- YPS (space group P21/m, monoclinic), +0.5% biaxial strain in the (010) plane: r²SCAN maximum first-shell bond length around oxygen 1.682 Å, strain along the (010) plane normal -0.406 %
- Sr2TeCl2 (space group R-3m, rhombohedral), on the lattice of Sr2TeBr2: vdW-DF-cx arithmetic mean of the Voigt and Reuss shear moduli 10.15 GPa, Young's modulus (Voigt–Reuss–Hill average) 25.29 GPa, elastic stiffness constant C11 49.01 GPa, elastic stiffness constant C12 13.69 GPa, elastic stiffness constant C13 8.55 GPa
- ordered HgSnS0.5Te1.25Se0.25 (space group P2/m, monoclinic): LAK density of electronic states g(E) within roughly 0.4 eV on either side of the Fermi level 0.341 states/eV per atom
- MgHg2STe2 (space group Cm, monoclinic): GGA-PBEsol ΔH_f -0.41 eV per atom
- PuSi3 (space group P4/mmm): PBEsol+SOC total magnetic moment per atom 0.00 μB per atom
- PdNi2SnIn6 (space group Pm, monoclinic): r²SCAN mean Sn-site bond distance (CN = 11) 3.110 Å
- ordered SnS0.5Se0.5Te (space group P1, triclinic): B3PW91 computed electronic band gap 1.39 eV
- MnPtPd2 (space group P4/mmm, tetragonal): WC (remark: doubtful) magneto-crystalline anisotropy energy per atom (positive values indicate an easy axis) -0.143 meV per atom, K_MCA (> 0 for an easy axis) -1.606 MJ/m³
- LuAg4 (space group I4/m, tetragonal): GGA-PBEsol B_0 107 GPa
- CrCo3 (space group P63/mmc): LDA density of electronic states g(E) within roughly 0.2 eV on either side of the Fermi level 1.150 states/eV per atom
- Li2BaCrO4 (space group I-42m, tetragonal): r²SCAN m_h* (harmonic average over directions) 2.442 mₑ, arithmetic mean of the Voigt and Reuss shear moduli 30.73 GPa, Young's modulus (Voigt–Reuss–Hill average) 82.13 GPa, elastic stiffness constant C11 134.6 GPa, elastic stiffness constant C12 67.63 GPa, elastic stiffness constant C13 57.18 GPa
- MgCd3SeTe3 (space group Cm): GGA-PBEsol (remark: doubtful) ε_∞ (isotropic average) 7.624, zero-frequency electronic refractive index (directional average) 2.761
- CaLiGa3 (space group I-4m2, tetragonal), -4.5% uniaxial strain along [100], other dimensions held: HSE06 density of electronic states g(E) within roughly 0.2 eV on either side of the Fermi level 0.292 states/eV per atom, strain energy E_s 8.779 meV per atom, uniaxial stress σ (positive in tension) -3.281 GPa
- C6H4BrNO (space group P21, monoclinic): r²SCAN+D3(BJ)-ATM V/N 12.0 Å^3/atom [measured: volume 11.84 Å³/atom (100 K, diffraction)]
- Sr2Fe2O5 (space group Pbcm), -0.8% uniaxial strain along [010]: r²SCAN+rVV10 total magnetic moment per atom 1.05 μB per atom
- MnIrCoAl (space group P42/mmc, tetragonal): HSE06 density of electronic states g(E) within roughly 0.4 eV on either side of the Fermi level 0.468 states/eV per atom, DOS spin polarization near E_F -26.25 %, maximum site-projected spin moment 3.825 μB